Al$_2$BeAs$_2$I$_2$ (P$\bar{4}$2$_1$m) by HSE06+D3 → volume 25 Å3/atom
Cs4LiSiO4 (P-4) by GGA-PBE → volume 46 Å3/atom
zirconium silicon telluride (P4/nmm) by GGA-PBE → volume 23 Å3/atom [lab value: volume 21.58 Å³/atom (diffraction)]
InBaSiH (R$\bar{3}$m) by r2SCAN+rVV10 → volume 25 Å3/atom
Ga$_3$Mo$_2$Ti$_3$ (P6$_3$/mcm) by r²SCAN → volume 16 Å3/atom
Pd$_5$P (Cmcm) by r²SCAN → volume 15 Å3/atom
IrThGe$_2$ (Cmcm) by r²SCAN → volume 20 Å3/atom
HfNF (Pmmn) by r²SCAN → volume 13 Å3/atom